DFT results

SrAu2Al2 (I4/mmm) by rev-vdW-DF2 -> cell volume per atom 21.6 Å3/atom
AuPdSrSi2 (No. 119) by r²SCAN+SOC -> cell volume per atom 19.0 Å3/atom
PdSr3As4 (No. 71), +1.2% biaxial strain in the (001) plane by r2SCAN meta-GGA -> cell volume per atom 27.7 Å3/atom
Al4Ba3O9 (No. 166) by GGA-PBEsol -> cell volume per atom 11.7 Å3/atom
TiSb2Rh9 (No. 164) by GGA-PBEsol -> cell volume per atom 14.5 Å3/atom
PtRhTa (No. 44) by r2SCAN meta-GGA -> cell volume per atom 15.4 Å3/atom
ZnRb2O2 (No. 72) by r2SCAN meta-GGA -> cell volume per atom 18.8 Å3/atom [measured: ZnRb2O2 (P21/c): volume = 21.15 Å³/atom (diffraction)]
fcc Pt by r2SCAN meta-GGA -> cell volume per atom 15.3 Å3/atom [measured: volume = 15.09 Å³/atom (diffraction)]